1. Lu$_{2}$BaO$_{4}$ in Fd$\bar{3}$m, No. 227: HSE06 calculated widest gap near the Fermi level 4.437 eV, calculated gap between filled and empty levels 4.437 eV
2. Sb$_{2}$Se$_{2}$Te in R$\bar{3}$m, No. 166, Ta-on-Sb substitution (Ta$_{\mathrm{Sb}}$), 1 in 14: rVV10 calculated widest gap near the Fermi level 0.557 eV, calculated gap between filled and empty levels 0.000 eV
3. SnSb$_{2}$Te$_{4}$ in R$\bar{3}$m, No. 166, Sc-on-Sb substitution (Sc$_{\mathrm{Sb}}$), 1 in 8: r2SCAN calculated widest gap near the Fermi level 0.704 eV, calculated gap between filled and empty levels 0.704 eV
4. beta-copper(I) tetrachloroaluminate, S-on-Cl substitution (S$_{\mathrm{Cl}}$) (site 1 of 4), 1 in 16: r2SCAN calculated widest gap near the Fermi level 3.105 eV, calculated gap between filled and empty levels 0.080 eV; vs lab value: undoped CuAlCl4 (P-42c): optical gap 4.3 eV (powder, diffuse reflectance edge)
5. potassium zinc telluride (K2ZnTe2) in C2/c, neutral V(Te), supercell size: 30 atoms: PBEsol calculated widest gap near the Fermi level 1.423 eV, calculated gap between filled and empty levels 1.423 eV; vs lab value: undoped K2ZnTe2 (Ibam): band gap 3.0 eV (powder, optical)
6. Na$_{2}$Ti$_{6}$O$_{13}$ (sodium hexatitanate) in P$\bar{1}$, No. 2: r2SCAN+D3(BJ)-ATM calculated widest gap near the Fermi level 3.481 eV, calculated gap between filled and empty levels 3.481 eV; vs lab value: Na2Ti6O13 (C2/m): band gap 3.5 eV (powder)
7. PbRb$_{4}$Br$_{6}$ in R$\bar{3}$c, No. 167, Se-on-Br substitution (Se$_{\mathrm{Br}}$), 8.33% Se: HSE12 calculated widest gap near the Fermi level 3.076 eV, calculated gap between filled and empty levels 1.555 eV, net spin moment of the cell 1 μB, largest spin moment on one atom 0.471 μB
8. Y$_{2}$CBr$_{2}$ in R$\bar{3}$m, No. 166, Ge-on-C substitution (Ge$_{\mathrm{C}}$), 1 in 7: HSE12 calculated widest gap near the Fermi level 1.500 eV, calculated gap between filled and empty levels 1.500 eV
9. Bi2Sb2S3Se3, neutral Se vacancy (next to 3 Bi and 2 Sb) in a sheet, 30-atom cell: PBEsol+D3(BJ) calculated widest gap near the Fermi level 0.658 eV, calculated gap between filled and empty levels 0.658 eV
10. Zn$_{7}$MgO$_{8}$ in I$\bar{4}$2m, No. 121, P-on-O substitution (P$_{\mathrm{O}}$) (next to 4 Zn), 1 in 16: HSE03 (remark: doubtful) calculated widest gap near the Fermi level 0.447 eV, net spin moment of the cell 1 μB, largest spin moment on one atom 0.299 μB
11. Al$_{3}$Ga$_{5}$Sb$_{8}$ in Cmm2, No. 35, Se-on-Sb substitution (Se$_{\mathrm{Sb}}$) (next to 3 Al and 1 Ga), 1 in 16: HSE06 calculated widest gap near the Fermi level 0.764 eV, calculated gap between filled and empty levels 0.000 eV
12. Sn$_{2}$Hf$_{2}$S$_{7}$Se in P3m1, No. 156: LDA calculated widest gap near the Fermi level 0.642 eV, calculated gap between filled and empty levels 0.642 eV
13. RbKS in Pnma, As substituting for S, 1 in 8: HSE06 calculated widest gap near the Fermi level 1.168 eV, calculated gap between filled and empty levels 1.168 eV, net spin moment of the cell 1 μB, largest spin moment on one atom 0.670 μB
14. chalcopyrite magnesium silicon phosphide in I$\bar{4}$2d, No. 122, S-on-P substitution (S$_{\mathrm{P}}$), 1 in 20: HSE06 calculated widest gap near the Fermi level 1.971 eV, calculated gap between filled and empty levels 0.000 eV; vs lab value: undoped MgSiP2 (chalcopyrite, I-42d): band gap 2.03 eV (298 K, pseudodirect, E perpendicular to c, photoconductivity)
15. NaYP2O7 (sodium yttrium pyrophosphate) in P2_1, No. 4, Si_P (site 1 of 2), site fraction 1/8: HSE06 calculated widest gap near the Fermi level 5.034 eV, calculated gap between filled and empty levels 1.973 eV, net spin moment of the cell 1 μB, largest spin moment on one atom 0.445 μB
16. InSc$_{5}$YN$_{7}$ in R3m, No. 160, Mn-on-Sc substitution (Mn$_{\mathrm{Sc}}$) (site 2 of 5), 1 in 15: HSE06 (remark: doubtful) calculated widest gap near the Fermi level 1.180 eV
17. Cu2ZnSiSe4 in Pmn21, Ge substituting for Zn, 1 in 4: DD-RSH-CAM calculated widest gap near the Fermi level 1.939 eV, calculated gap between filled and empty levels 1.939 eV; vs lab value: undoped Cu2ZnSiSe4 (orthorhombic, wurtzite-derived, Pmn21): band gap 2.2 eV
18. La3BiO7 in Cmcm, Lu substituting for La (7-fold site), 1 in 12: HSEsol calculated widest gap near the Fermi level 2.872 eV, calculated gap between filled and empty levels 2.872 eV
19. 2H-CuAlO2 in P63/mmc: SOGGA11-X calculated widest gap near the Fermi level 5.917 eV, calculated gap between filled and empty levels 5.917 eV
20. GaInSSe in Pmn2$_{1}$, No. 31, neutral Ga-on-In antisite (Ga$_{\mathrm{In}}$), 32-atom cell: HSE03 calculated widest gap near the Fermi level 1.750 eV, calculated gap between filled and empty levels 1.750 eV
21. Al$_{3}$In$_{2}$P$_{4}$Sb in Cm, No. 8, neutral P interstitial (P$_{\mathrm{i}}$), 30-atom cell: HSE06 (remark: doubtful) calculated widest gap near the Fermi level 0.749 eV
22. NbOBr$_{2}$ (niobium oxide dibromide), freestanding sheet: HISS+SOC calculated widest gap near the Fermi level 2.478 eV, calculated gap between filled and empty levels 2.478 eV
23. Al$_{3}$GaIn$_{2}$As$_{6}$ in P3m1, No. 156, B-on-In substitution (B$_{\mathrm{In}}$) (site 2 of 2), 1 in 8: HISS calculated widest gap near the Fermi level 1.548 eV, calculated gap between filled and empty levels 1.548 eV
24. Pb$_{6}$SSe$_{3}$Te$_{2}$ in P4mm, No. 99: HSE06 calculated widest gap near the Fermi level 0.848 eV, calculated gap between filled and empty levels 0.848 eV